DFT results

DFT-r2SCAN run on BeCdZn2S4 [Cm], N substituting for S (site 2 of 8), 12.5% N finished: lattice constant a = 24.86 Å, lattice constant b = 3.658 Å, lattice constant c = 6.439 Å, mean distance from the doped site to its 4 nearest neighbours = 2.001 Å, change in volume per atom = -7.034 %
DFT-r2SCAN run on CuNiSr2Sb2 [P-6m2], Co atom occupying a Ni lattice site, 1 in 4 finished: lattice constant a = 4.432 Å, lattice constant c = 9.106 Å, mean distance from the doped site to its 3 nearest neighbours = 2.568 Å, change in volume per atom = 0.253 %
DFT-r2SCAN run on YbCsS2 [P6_3/mmc], P atom occupying a S lattice site, 1 in 16 finished: lattice constant a = 4.071 Å, lattice constant c = 15.98 Å, mean distance from the doped site to its 3 nearest neighbours = 2.770 Å, change in volume per atom = 0.572 %
DFT-r2SCAN run on V3Se4 [C2/m] finished: lattice constant a = 13.42 Å, lattice constant b = 3.424 Å, lattice constant c = 6.159 Å, density = 6.111 g/cm³, mean distance to the nearest neighbour = 2.490 Å, β of the conventional cell = 115.8 ° [experimental value: a = 13.247, b = 3.463, c = 6.204 Å (single crystal, single-crystal structure refinement, on the paper's own axes)]
DFT-r2SCAN run on ordered In0.6Al0.4As0.8Sb0.2 [C2], Mg atom occupying an Al lattice site (next to 4 As), 1 in 6 finished: lattice constant a = 6.018 Å, lattice constant b = 30.43 Å, lattice constant c = 4.226 Å, mean distance from the doped site to its 4 nearest neighbours = 2.615 Å, change in volume per atom = 0.992 %
DFT-r2SCAN run on PdTe2 [P-3m1], W atom occupying a Pd lattice site, 1 in 9 finished: lattice constant a = 4.040 Å, lattice constant c = 5.405 Å, mean distance from the doped site to its 6 nearest neighbours = 2.709 Å, change in volume per atom = 1.919 %
DFT-HSE06 run on SrScCuSeTe2 [Cmcm] finished: lattice constant a = 4.195 Å, lattice constant b = 14.20 Å, lattice constant c = 10.46 Å, density = 5.655 g/cm³, mean distance to the nearest neighbour = 2.689 Å, shortest distance between two atoms = 2.477 Å
DFT-r2SCAN run on ZnRu2W [Fm-3m] finished: lattice constant a = 6.077 Å
rVV10 run on BiSb3Te3 [C2/m], S atom occupying a Te lattice site (next to 3 Sb), 1 in 18 finished: lattice constant a = 7.661 Å, lattice constant b = 4.419 Å, lattice constant c = 28.41 Å, mean distance from the doped site to its 3 nearest neighbours = 2.767 Å, change in volume per atom = -0.914 %
DFT-r2SCAN run on Zn3Se2Te [P3m1] finished: lattice constant a = 4.109 Å, lattice constant c = 20.24 Å
DFT-r2SCAN run on Ag3RuSc4 [P4/mmm] finished: lattice constant a = 3.304 Å, lattice constant c = 13.90 Å, density = 6.615 g/cm³, mean distance to the nearest neighbour = 2.882 Å, shortest distance between two atoms = 2.782 Å
DFT-r2SCAN run on Cd6S2Se3Te [P3m1] finished: lattice constant a = 4.325 Å, lattice constant c = 21.22 Å